compound, symmetry, case, theory, remark, result, observed
RbAg2AuS2, "C2/m, monoclinic", "+1.6% biaxial strain in (010), no Poisson relaxation", r²SCAN, -, lowest ω_opt(Γ) (< 0 if imaginary) 42.93 cm-1; mean high-frequency relative permittivity 4.698; static refractive index n(0) averaged over directions 2.167, -
ScTiIr, "P-62m, hexagonal", -, GGA-PBEsol, -, lowest ω_opt(Γ) (< 0 if imaginary) 68.97 cm-1, -
Ni2AuCd, P4/mmm, -0.5% uniaxial strain along [100], PET-MAD-S 1.6 (machine-learned potential), -, lowest ω_opt(Γ) (< 0 if imaginary) 94.89 cm-1, -
NiAu2In4, R-3m, -, PET-OMat-S (machine-learned potential), -, lowest ω_opt(Γ) (< 0 if imaginary) 48.45 cm-1, -
α-titanium, -, -1.2% biaxial strain parallel to (10-10), HSE06, -, lowest ω_opt(Γ) (< 0 if imaginary) 79.99 cm-1, -
VW2, "I4/mmm, tetragonal", -, HISS, -, lowest ω_opt(Γ) (< 0 if imaginary) 161.7 cm-1, -
Sr2Pd2Ag, "Immm, orthorhombic", -, HSE06, -, lowest ω_opt(Γ) (< 0 if imaginary) 69.54 cm-1, -
Mg3Mn3Se4Te2, "P3m1, trigonal", -, PET-OMat-S (machine-learned potential), not the ground state, lowest ω_opt(Γ) (< 0 if imaginary) 20.83 cm-1, -
CuCNS, P63mc, +1% biaxial strain in the (10-10) plane, GGA-PBEsol, -, lowest ω_opt(Γ) (< 0 if imaginary) 34.14 cm-1; mean high-frequency relative permittivity 5.022; static refractive index n(0) averaged over directions 2.241, -
ZnSiAs2 (zinc silicon arsenide), "R3m, rhombohedral", -, r²SCAN, "metallic, and in good metals electrons carry most of the heat; the lattice part leaves out scattering by electrons, so may be too high", lowest ω_opt(Γ) (< 0 if imaginary) 67.34 cm-1; average κ_L at 300 K 18.23 W/(m K); 300 K lattice thermal conductivity (LTC) transverse to the c axis 20.56 W/(m K); lattice thermal conductivity parallel to c (300 K) 13.58 W/(m K); mean κ_lat of the monoisotopic crystal at T = 300 K 18.64 W/(m K), "ZnSiAs2 (I-42d): thermal conductivity = 14 W/(m K) (300 K), thermal conductivity = 14 W/(m K) (298 K)"
MgPb2I6, C2/m, +3% uniaxial strain along [010], rVV10, -, lowest ω_opt(Γ) (< 0 if imaginary) 13.56 cm-1, -
CaZrV2O8, "I-4m2, tetragonal", -, PET-MAD-S 1.6 (machine-learned potential), -, lowest ω_opt(Γ) (< 0 if imaginary) 80.99 cm-1; average κ_L at 300 K 6.315 W/(m K); 300 K lattice thermal conductivity (LTC) transverse to the c axis 5.017 W/(m K); lattice thermal conductivity parallel to c (300 K) 8.911 W/(m K); mean κ_lat of the monoisotopic crystal at T = 300 K 6.340 W/(m K), -
ZrWTi2Si4, Pm, -, GGA-PBEsol, -, lowest ω_opt(Γ) (< 0 if imaginary) 122.3 cm-1, -
MgZnAsI, "R-3m, rhombohedral", -, r2SCAN+D3(BJ), -, lowest ω_opt(Γ) (< 0 if imaginary) 31.26 cm-1, -
Nb4Ni, "C2/m, monoclinic", in the Nb4Pd lattice, GGA-PBEsol, -, lowest ω_opt(Γ) (< 0 if imaginary) 93.89 cm-1, -
Ga4AlP2As3, "R3m, rhombohedral", "+3% biaxial strain in (0001), no Poisson relaxation", r²SCAN, -, lowest ω_opt(Γ) (< 0 if imaginary) 49.14 cm-1, -